Calculations on PtSCl2 in P-1 with r²SCAN+rVV10 (remark: doubtful: two programs disagree under rev-vdW-DF2) yield a volume of 22.7 Å³/atom. With DFT-HSE06, we obtain for HgMgSe2 in I-42d a volume of 27.8 Å³/atom. Calculations on irarsite (IrAsS) in P2_13, cubic with DFT-PBEsol yield a volume of 16.1 Å³/atom. Calculations on AlVO4 in Fd-3m with PET-OMAD-S (machine-learned potential) yield a volume of 10.9 Å³/atom. With r²SCAN+D3(BJ), we obtain for SnNbS3Se in Pm, monoclinic a volume of 22.8 Å³/atom. With SevenNet-0 (machine-learned potential), we obtain for scheelite-type LuVO4 in I41/a a volume of 11.6 Å³/atom. Measurements on LuVO4 (I41/amd) find a volume of 12.80 Å³/atom (298 K, diffraction). With DFT-r2SCAN, we obtain for Fe2Ge in I4/mmm, tetragonal a volume of 12.7 Å³/atom. With r²SCAN+D3(BJ), we obtain for TiHfS2Se2 in P2/m, monoclinic a volume of 22.1 Å³/atom. With DFT-r2SCAN, we obtain for ferroelectric orthorhombic ZrO2 a volume of 11.4 Å³/atom. As measured, it has a volume of 11.28 Å³/atom (diffraction). With rVV10, we obtain for TiSnSe4 in P2/c (remark: doubtful: it relaxed to a cell whose proportions differ from the given one's by over 8%) a volume of 25.1 Å³/atom. With DFT-PBEsol, we obtain for CoMnS3 in P21/m a volume of 14.4 Å³/atom. With DFT-r2SCAN, we obtain for IrLaGeN in P4/nmm, tetragonal a volume of 17.5 Å³/atom. Calculations on Pb2Na3Cl8 in P-1, triclinic with DFT-PBEsol yield a volume of 28.6 Å³/atom. Calculations on RbAg3Te2 in C2/m with r²SCAN+D4 yield a volume of 35.3 Å³/atom. With DFT-r2SCAN, we obtain for CoMoSi in Pnma, orthorhombic a volume of 12.4 Å³/atom. Calculations on WTi2Hf3 in Cmmm, orthorhombic with DFT (LDA) yield a volume of 18.1 Å³/atom.